copper(II) fluoride (Pbca, #61), uniaxial [100] strain of +1%, laterally clamped by r²SCAN+rVV10 → largest atomic spin magnetic moment 0.743 μB, ΔE vs. the undeformed cell 0.452 meV atom⁻¹, tension-positive uniaxial stress 1.342 GPa; vs observed: unstrained CuF2 (monoclinic distorted rutile, P21/c): ordered moment = 0.75 μB (for Cu, neutron powder diffraction)